Simulation summary

Q: What does DFT-PBEsol give for hexagonal Ga2PdPtTi2 (P-6m2, No. 187)?
A: The a-axis length is 4.370 Å, the c lattice constant is 5.392 Å, the calculated density is 9.996 g/cm^3, the average distance from each atom to its closest neighbor is 2.577 Å, the min. Ti–1NN distance is 2.685 Å and the d_max from Ti to its first coordination shell is 2.863 Å.

Q: What does r²SCAN+D3(BJ) give for 1T-Se2Sn (-1% strain applied along the [0001] axis)?
A: The a-axis length is 3.829 Å, the calculated density is 5.872 g/cm^3, the average distance from each atom to its closest neighbor is 2.713 Å, the min. Sn–1NN distance is 2.713 Å, the d_max from Sn to its first coordination shell is 2.713 Å and the average Poisson strain is 0.098 %.
Experimentally, unstrained Se2Sn (CdI2-type layered, P-3m1) has a = 3.83 Å (single crystal, HRTEM). Experimentally, unstrained Se2Sn (trigonal, P-3m1) has a density of 6.01 g/cm³.

Q: What does DFT-r2SCAN give for rhombohedral CoGeNiSi3 (R3m, No. 160) (-0.8% strain applied along the [0001] axis)?
A: The a-axis length is 3.820 Å, the c lattice constant is 18.66 Å, the calculated density is 5.798 g/cm^3, the average distance from each atom to its closest neighbor is 2.297 Å, the min. Ni–1NN distance is 2.332 Å and the d_max from Ni to its first coordination shell is 2.457 Å.

Task: estimate the DFT-r2SCAN result for monoclinic MoP2 (C2/m, No. 12) (-3% isotropic strain within the (001) plane).
Answer: a-axis length 8.224 Å, unit-cell parameter b 3.075 Å, c lattice constant 7.557 Å, calculated density 6.228 g/cm^3, average distance from each atom to its closest neighbor 2.354 Å and min. P–1NN distance 2.161 Å
When MoP2 (C2/m) is measured, c = 7.472 Å (X-ray diffraction, on the paper's own axes).